Computed values

CGaHf2 (space group R3m), 8 GPa / DFT (r2SCAN) / change in volume -4.835 %
CuPt7 (space group Fm-3m), +2% equibiaxial strain in (001) / DFT-PBEsol / density of states within about 0.2 eV of the Fermi level 1.237 states/eV per atom / energy relative to the unstrained cell 9.343 meV/atom / mean in-plane stress, positive in tension 5.317 GPa
lithium niobate-type MgO3Ti / DFT (LDA) / hole mass (harmonic mean over directions) 1.809 m_e
anti-ThCr2Si2-type BiDy2O2, 5 GPa / DFT-PBEsol / volume 18.4 Å³/atom
Fe2AlB2 (space group Cmmm), +1.6% biaxial strain in the (001) plane / DFT-PBEsol / lattice constant a 2.941 Å / lattice constant b 11.17 Å / lattice constant c 2.757 Å / density 5.875 g/cm³ / mean distance to the nearest neighbour 2.016 Å / shortest distance from Al to its first shell of neighbours 2.307 Å [expt.: Fe2AlB2 (Cmmm): a = 2.917, b = 11.033, c = 2.866 Å (single crystal, 293 K, single-crystal X-ray diffraction, on the paper's own axes)]
GdGeLaN2O2 (space group P3m1) / B3PW91 / calculated band gap 2.96 eV
ordered ZnSe0.625S0.125Te0.25 (space group F222) / DFT-PBEsol / formation energy -0.34 eV/atom
S2Se4TiZr2 (space group P3m1), under biaxial strain of +2% in the (0001) plane, other dimensions fixed / HSEsol / calculated smallest direct gap 0.902 eV
Cu8Mo (space group I4/mmm) / GFN1-xTB (tight binding) / volume 15.5 Å³/atom
CdCs2O4Ti (space group I-4) / hybrid DFT (HSE06) / calculated band gap 4.77 eV
LaO6SbZr (space group P312) / PBEsol+SOC / electron effective mass 0.57 m_e
Nb5Pd (space group Cmmm) / DFT (r2SCAN) / formation energy -0.11 eV/atom
AuCu2Li (space group I-4m2) / hybrid DFT (HSE06) / density of states within about 0.2 eV of the Fermi level 0.228 states/eV per atom / mean Fermi velocity 11.67 10⁵ m/s
trigonal FeGa2S4, FM / r2SCAN+rVV10 / volume 19.9 Å³/atom [expt.: FeGa2S4 (P-3m1): volume 19.91 Å³/atom (diffraction)]
Ca4O10Zr3 (space group I4/mmm) / rigid-ion Morse (force field) / lowest optical phonon at the zone centre (negative if imaginary) -97.78 cm⁻¹
ordered Hf0.5Zr0.5N (space group P-6m2), input structure in space group P3m1 / DFT-PBEsol / formation energy -1.93 eV/atom
Br4Na2Zn (space group Cmmm) / DFT (r2SCAN) / electron effective mass 0.41 m_e
Cu2CrGeSe4 (space group I-42m) / DFT (r2SCAN) / formation energy -0.35 eV/atom
CGd2N2O2 (space group P-3m1), -1.6% equibiaxial strain in (0001) / SevenNet-l3i5 (machine-learned potential) / volume 14.5 Å³/atom
Ga2TeS (space group P-6m2), P3m1 order with 0% unlike pairs / r2SCAN+D3(BJ) / formation energy -0.54 eV/atom
Cu2LaLuO5 (space group Cm), +1.2% strain applied along the [010] axis / DFT (r2SCAN) / volume 13.0 Å³/atom
Ag2Au (space group P-3m1) / PET-OMat-S (machine-learned potential) / shear modulus (Hill average) 20.03 GPa / Young's modulus (Hill average) 56.36 GPa / elastic constant C11 131.6 GPa / elastic constant C12 87.81 GPa / elastic constant C13 80.53 GPa / elastic constant C33 146.4 GPa
RbCd4P2Sb (space group R-3m) / DFT (r2SCAN) (remark: doubtful: the gap is so narrow that the bands may be crossed or inverted) / calculated smallest direct gap 0.081 eV
Ru2PtPdNi4 (space group Pmm2), +1% biaxial strain in the (010) plane / DFT (r2SCAN) / density of states within about 0.2 eV of the Fermi level 1.669 states/eV per atom / energy relative to the unstrained cell 2.113 meV/atom / mean in-plane stress, positive in tension 2.691 GPa
AgAuBa (space group C2/m), -1.5% strain applied along the [100] axis / DFT (r2SCAN) / lattice constant a 11.75 Å / lattice constant b 4.888 Å / lattice constant c 8.337 Å / density 8.553 g/cm³ / mean distance to the nearest neighbour 2.998 Å / shortest distance from Au to its first shell of neighbours 2.798 Å
Co4Ge4Ta3 (space group Immm) / PET-OMat-S (machine-learned potential) (remark: without LO-TO splitting) / highest zone-center phonon 324 cm-1
Hf2IrRu (space group Fm-3m) / DFT (r2SCAN) / density of states within about 0.2 eV of the Fermi level 0.841 states/eV per atom / mean Fermi velocity 4.132 10⁵ m/s / elastic constant C11 183.3 GPa / elastic constant C12 228.7 GPa / elastic constant C44 82.21 GPa
MoTe4V (space group P-3m1), -2% equibiaxial strain in (0001) / rev-vdW-DF2 / volume 24.6 Å³/atom
Cs2MnO4Rb (space group Imm2), ferromagnetic alignment / DFT-PBEsol / largest spin moment on one atom 1.578 μB
Ge6Se8Sn (space group R-3), applied [1-100]–[0001] shear of +1.2% / rev-vdW-DF2 / energy relative to the unstrained cell 0.071 meV/atom / shear stress 0.071 GPa
C3MoSiV (space group P3m1) / PBEsol+SOC / density of states within about 0.4 eV of the Fermi level 0.610 states/eV per atom / largest spin moment on one atom 0.391 μB / largest orbital moment on one atom, in size 0.012 μB
A15 Cr3Pt, +2.25% equibiaxial strain in (111) / AM05 / calculated band gap 0.00 eV